{"formula": "Co₆AgNi", "sg": "P6̄m2, No. 187", "xc": "EAM (force field)", "VRH shear modulus G [GPa]": 54.63, "VRH-averaged elastic modulus E [GPa]": 147.6, "elastic stiffness c11 [GPa]": 226.2, "elastic stiffness c12 [GPa]": 137.8, "elastic stiffness c13 [GPa]": 114.8, "elastic stiffness c33 [GPa]": 296.9}
{"formula": "SiO₂", "sg": "I4/mmm, No. 139", "case": "at 6 GPa", "xc": "PBEsol", "volume [Å^3/atom]": 16.9, "lab value": "SiO2 (P3121) at ambient pressure: volume 12.58 Å³/atom (diffraction)"}
{"formula": "In3ScO6", "sg": "R3", "xc": "PBE", "volume [Å^3/atom]": 12.8}
{"formula": "Ti₃Ta₃C₄Si₂", "sg": "P3m1, No. 156", "case": "+4.5% biaxial strain in the (10-10) plane", "xc": "PBEsol", "remark": "doubtful: the average over energy may be far from the value at the Fermi level itself, and can even change the other way", "D(E) averaged from about 0.4 eV below to about 0.4 eV above EF [states/eV per atom]": 0.384}
{"formula": "ordered Ge₀.₁₂₅Si₀.₈₇₅", "sg": "P4̄m2, No. 115", "case": "-3% biaxial strain in the (001) plane, other dimensions held", "xc": "PBE", "remark": "doubtful: the gap is so narrow that the bands may be inverted", "average electron effective mass [mₑ]": 0.37}
{"formula": "InAl₂BP₄", "sg": "P3m1, No. 156", "case": "+1.5% uniaxial strain along [0001]", "xc": "PET-OMAD-S (machine-learned potential)", "volume [Å^3/atom]": 19.4}
{"formula": "Cd₂As₂O₇", "sg": "C2/m, No. 12", "case": "on the lattice of Mg2As2O7", "xc": "PBEsol", "lowest zone-center optical phonon frequency (negative if imaginary) [cm⁻¹]": -162.1, "mean high-frequency relative permittivity": 3.891, "long-wavelength refractive index n∞ averaged over polarisation directions": 1.972}
{"formula": "TiCo₂Al₂", "sg": "I4mm, No. 107", "case": "-1% uniaxial strain along [100]", "xc": "PBEsol", "cell parameter along the c axis [Å]": 15.93, "mass density [g/cm³]": 5.881, "average nearest-neighbor distance [Å]": 2.461, "shortest Ti–neighbor distance in the first coordination shell [Å]": 2.506, "longest Ti bond length in the first coordination shell [Å]": 3.026, "average transverse strain [%]": 0.348}
{"formula": "TiNiSi₄", "sg": "R3̄m, No. 166", "xc": "PBEsol", "D(E) averaged from about 0.2 eV below to about 0.2 eV above EF [states/eV per atom]": 0.344}
{"formula": "Cu₂O", "sg": "Pn3̄m, No. 224", "xc": "PBE", "volume [Å^3/atom]": 13.2, "lab value": "volume 12.96 Å³/atom (diffraction)"}
{"formula": "Sn₂HfRuO₆", "sg": "C2/m, No. 12", "xc": "LAK", "remark": "doubtful: it includes the strain energy of another functional's geometry", "heat of formation [eV/atom]": -1.94}
{"formula": "Al₄Te₂SeS", "sg": "P3m1, No. 156", "case": "at 1 GPa", "xc": "PBE+D3(BJ)", "remark": "without LO-TO splitting", "highest optical phonon frequency at Γ [cm⁻¹]": 463}
{"formula": "AuLi7O4", "sg": "R-3m", "xc": "PBE0@PBE", "calculated lowest direct bandgap [eV]": 4.979}
{"formula": "tetragonal MoGe₂", "case": "+1% biaxial strain in the (001) plane, other dimensions held", "xc": "LDA", "calculated energy band gap [eV]": 0.00, "lab value": "unstrained MoGe2 (phase not stated): band gap 0 eV (metallic, no gap)"}
{"formula": "WSnS₃Se", "sg": "Pm, No. 6", "xc": "PBE+D3(BJ)", "mass density [g/cm³]": 6.250, "average nearest-neighbor distance [Å]": 2.464, "lattice constant a [Å]": 6.413, "unit-cell parameter b [Å]": 3.348, "cell parameter along the c axis [Å]": 11.82, "conventional unit cell angle β [degrees]": 90.20}
{"formula": "grattarolaite (Fe3PO7)", "sg": "R3m", "case": "-1.2% biaxial strain in the (0001) plane", "xc": "PET-OMat-S (machine-learned potential)", "remark": "not the ground state", "strain energy per atom [meV/atom]": 1.829, "mean in-plane normal stress in the tension-positive convention [GPa]": -2.026}